{"formula": "cadmium dichloride", "sg": "No. 58", "xc": "HSE", "computed minimum direct band gap [eV]": 4.23, "experimental value": "CdCl2 (R-3m): band gap = 6.4 eV (single crystal, near-normal-incidence reflectance)"}
{"formula": "+1.5% strained H₂N-Si-O-Si(O)-H surface dimer", "xc": "VASP (PBE, initial state)", "O 1s core-level shift [eV]": -0.31, "N 1s core-level shift [eV]": -0.47, "Si 2p CLS (left atom) [eV]": 0.49, "ΔEB(Si 2p) of the right atom [eV]": 0.51}